- AlLiSe2 (I4/mcm, no. 140): evGW@r2SCAN computed smallest direct gap 4.356 eV [experiment: AlLiSe2 (Pna21): band gap 3.6 eV (powder, optical band gap)]
- Ti2ZrLuP2 (I4mm, no. 107): PET-OMat-S (machine-learned potential) shear modulus (Hill average) 80.23 GPa, Young's modulus (Hill average) 198.4 GPa, elastic constant C11 199.1 GPa, elastic constant C12 98.44 GPa, elastic constant C13 74.86 GPa, elastic constant C33 233.7 GPa